Calculated properties

tetragonal Ta₅Mo₄Fe in P4/mmm, no. 123 by r²SCAN → computed energy band gap 0.00 eV
hexagonal La₃Mg₃PtAu₂ in P6̄2m, no. 189 by r²SCAN → compression modulus 65 GPa
monoclinic SrNi₂Te₃O₈Cl₂ in P2₁/c, no. 14 by r2SCAN+U+rVV10 → magnetic moment 0.00 μB/atom
rhombohedral Mn₂CrGeSe₆ in R3, no. 146 by r²SCAN → EFG tensor eigenvalue Vzz for Cr -0.01 ×10²¹ V/m², EFG tensor eigenvalue Vzz for Ge 1.24 ×10²¹ V/m², asymmetry parameter η of the Ge EFG tensor 0.00, Ge NQCC (absolute value) 5.90 MHz, frequency of the uppermost Ge NQR line 0.983 MHz
monoclinic YSc₃Zr₂N₆ in C2/m, no. 12 by r²SCAN → EFG tensor eigenvalue Vzz for Y -2.03 ×10²¹ V/m², asymmetry parameter η of the Y EFG tensor 0.14, EFG tensor eigenvalue Vzz for Zr -1.25 ×10²¹ V/m², asymmetry parameter η of the Zr EFG tensor 0.02, Zr NQCC (absolute value) 5.31 MHz, frequency of the uppermost Zr NQR line 1.59 MHz
hexagonal Mg₁₅Mn in P6̄m2, no. 187 by r²SCAN → average QTAIM atomic volume of Mg 17.3 Å3, average QTAIM atomic volume of Mn 64.0 Å3
LaY4Pd5 in P4/mmm by r²SCAN → average Bader charge of La 1.32 e, average Bader charge of Y 1.66 e, average Bader charge of Pd -1.59 e
ScNi2Cu in P4/mmm by r²SCAN → average interband ε₂ between 800 and 2500 nm 32
monoclinic FeGaF₅ in C2/m, no. 12 by r2SCAN+U → Fe 3d orbital occupancy per atom 6.1, DOS-weighted average of E − E_VBM over occupied Fe 3d states -3.11 eV, Ga 4s orbital occupancy per atom 0.4, DOS-weighted average of E − E_VBM over occupied Ga 4s states -8.65 eV, Ga 4p orbital occupancy per atom 0.5, DOS-weighted average of E − E_VBM over occupied Ga 4p states -6.33 eV
monoclinic Sr₂PtHfO₆ in P2₁/c, no. 14 by r²SCAN → compression modulus 181 GPa
orthorhombic ferrous selenate in Pmn2₁, no. 31 by r2SCAN+U → energy above the convex hull 116 meV per atom, ρ 4.51 g/cc
monoclinic LaY₂PuS₄ in P2/m, no. 10 by r²SCAN → ρ × λ (worst axis) 27.9 ×10⁻¹⁶ Ω m²
monoclinic Ag₂In₂SnS₆ in C2/m, no. 12 by r²SCAN → EFG tensor eigenvalue Vzz for Sn 1.72 ×10²¹ V/m², asymmetry parameter η of the Sn EFG tensor 0.83
V12Sn3As in Pmmm by r²SCAN → V 3d orbital occupancy per atom 4.0, DOS-weighted average of E − EF over occupied V 3d states -1.45 eV, Sn 5s orbital occupancy per atom 1.3, DOS-weighted average of E − EF over occupied Sn 5s states -8.62 eV, Sn 5p orbital occupancy per atom 3.3, DOS-weighted average of E − EF over occupied Sn 5p states -3.41 eV
triclinic C₂₂H₂₈CuN₂O₁₀ in P1̄, no. 2 by r2SCAN+rVV10 → mean combined spin moment of each Cu atom and the polarization it induces 1 μB
triclinic BaV₁₃O₁₈ in P1, no. 1 by r2SCAN+U → bulk-to-shear modulus ratio 1.84, longitudinal sound velocity vL 7.16 km/s, transverse acoustic velocity 4.01 km/s, mean sound velocity vm 4.47 km/s, θD 602 K, lower limit of lattice thermal conductivity 1.7 W/(m K)
scheelite scandium orthovanadate by r2SCAN with spin–orbit coupling → valence-band spin-splitting energy 0.00 meV, k-linear spin-splitting coefficient of the valence band 0.00 eV Å, spin splitting of the conduction band 0.00 meV, coefficient α of the linear-in-k spin splitting in the conduction band 0.00 eV Å
orthorhombic ZrPd₆Pt₅ in Immm, no. 71 by r²SCAN → N(EF) 1.07 per eV per atom
tetragonal Sr₂Pd₄InSn₃ in P4̄m2, no. 115 by r²SCAN → ρ × λ (worst axis) 26.0 ×10⁻¹⁶ Ω m²
tetragonal EuZn₂Si₂ in I4/mmm, no. 139 by r²SCAN → magnetization 0.89 T, spin polarization at EF 40 %
C16H12FIO2S in P-1 by r2SCAN+rVV10 shifted to the HSE06 gap → E_onset (direct absorption, α = 1/μm) 4.23 eV, computed onset–gap separation (E_onset − E_gap) 0.00 eV, E_onset (direct absorption, α = 10/μm) 4.39 eV, coefficient of direct absorption for 589 nm light 0.00 per μm, ideal solar cell efficiency for a 0.5 μm thick absorber with direct absorption only 0.0 %
tetragonal La₅AuTe₄ in I4/m, no. 87 by r2SCAN+rVV10 → average interband ε₂ between 800 and 2500 nm 26
Y2Ni2Rh5Zn in P4/mbm by r²SCAN → real permittivity ε′ at 633 nm -12, imaginary dielectric function ε2(633 nm) 22
Sr3Au4Sb2 in C2/m by r2SCAN+rVV10 → lightness (L*) 77, CIELAB a* -3, color parameter b* 0.00, C* (CIELAB color) 3
SrNi2GeAs in I4mm by r²SCAN → N(EF) 0.62 per eV per atom
orthorhombic LaSc₂Se₄ in Cmcm, no. 63 by r²SCAN → EFG tensor eigenvalue Vzz for La 11.3 ×10²¹ V/m², asymmetry parameter η of the La EFG tensor 0.79, La NQCC (absolute value) 56.5 MHz, frequency of the uppermost La NQR line 11.3 MHz, EFG tensor eigenvalue Vzz for Sc -0.71 ×10²¹ V/m², asymmetry parameter η of the Sc EFG tensor 0.11
IrIn in C2/m by r²SCAN → average Bader charge of Ir -0.80 e, average Bader charge of In 0.80 e
tetragonal Y₂FeAgC in P4/mmm, no. 123 by r²SCAN → magnetic moment 0.00 μB/atom
orthorhombic HfVCo in Amm2, no. 38 by r²SCAN → average Bader charge of Hf 1.22 e, average Bader charge of V 0.02 e, average Bader charge of Co -1.24 e
trigonal Li₂PuBr₆ in P3̄1m, no. 162 by r2SCAN+rVV10 → ab-plane effective electron mass 15 m_0
MgSiO3 in Pna21 by r²SCAN → cell volume per atom 10.5 Å³/atom [measured: MgSiO3 (Pbca): volume = 10.41 Å³/atom (diffraction)]
AuZn5 in P-62m by r²SCAN → ΔEf -0.12 eV/atom